First-principles data

compound	symmetry	case	method	cell volume per atom [Å^3/atom]	expt.
barium iron tantalate	#225	-	DFT-PBE	13.8	-
Ag₂AuIrLu₄	#166	-	PET-OMAD-S (machine-learned potential)	20.5	-
BiRuO3	R3c	-	DFT-PBEsol	11.8	-
ruthenium metal	#225	-	DFT-r2SCAN	13.6	Ru (P63/mmc): volume 13.55 Å³/atom (diffraction)
Nb2Mo2SSe7	P3m1	-0.8% uniaxial strain along [1-100]	PBE+D3(BJ)	20.0	-
InO₃P	#160	-1.5% uniaxial strain along [11-20]	rev-vdW-DF2	11.8	-
PrCo6GaSi5	P6mm	-	DFT-PBE	13.0	-
Sn5Ge3Si4	P3m1	-	DFT-PBEsol	26.4	-
GePb₂Se₃	#156	-	DFT-PBEsol	26.0	-
N₈PbSi₅	#6	-	DFT-PBEsol	11.4	-
copper iodide	#160	-	PBE+D3(BJ)	26.5	CuI (F-43m): volume 29.08 Å³/atom (diffraction)
Ag4AsBr	R-3m	-	DFT-PBEsol	21.3	-
La₂O₆TiY	#156	-	DFT-PBE	14.1	-
magnesia	-	+3% biaxial strain in the (111) plane	DFT-PBEsol	9.8	unstrained MgO (Fm-3m): volume 9.34 Å³/atom (diffraction)
NiPt	#166	-	DFT-PBE	13.6	-
rock-salt yttrium monophosphide	-	-	LAK	23.5	volume 22.69 Å³/atom (diffraction)